First-principles data

Within DFT (PBE), NdRu2Si2 (I4/mmm) is found to have a modulus of rigidity (G) of 80 GPa and a Young's modulus of 201 GPa.

Within AFQMC on cohesion (with the RPA's size correction), rock-salt strontium sulphide is found to have an AFQMC atomization energy per atom of 4.84 eV per atom and a proportion of the cohesion energy arising from correlation effects of 27 %. As measured, it has a cohesive energy of 218.4 kcal/mol (experimental atomization energy per formula unit).

Within r2SCAN meta-GGA, lithium orthoantimonate (C2/m, No. 12) is found to have a cell volume per atom of 9.3 Å³/atom. In experiments on Li3SbO4 (P2/c), the volume is 9.49 Å³/atom (293 K, diffraction).

Zr3I5Cl (P2_1/m, No. 11) was studied in r2SCAN+rVV10, where its net magnetic moment μ equals 0.00 μB per atom.

Within r2SCAN+rVV10, potassium hexatitanate (Cm, No. 8) is found to have a cell volume per atom of 13.5 Å³/atom. Experiment gives K2Ti6O13 (C2/m) a volume of 12.73 Å³/atom (diffraction).

Within r2SCAN+U, Li5Fe3O8 (F222, No. 22) is found to have a maximum atomic magnetic moment μ_max of 3.91 μB, a magnetisation μ_0M of 0.00 T and an energy change from FM to the most stable non-FM ordering of -55 meV per magnetic atom.

InGeTe3 (R-3, No. 148) was studied in HSE06 hybrid DFT, where its theoretical minimum direct band gap equals 1.28 eV.

Within r2SCAN+rVV10, K3Mn2OsH9 (R-3m) is found to have a net magnetic moment μ of 0.00 μB per atom.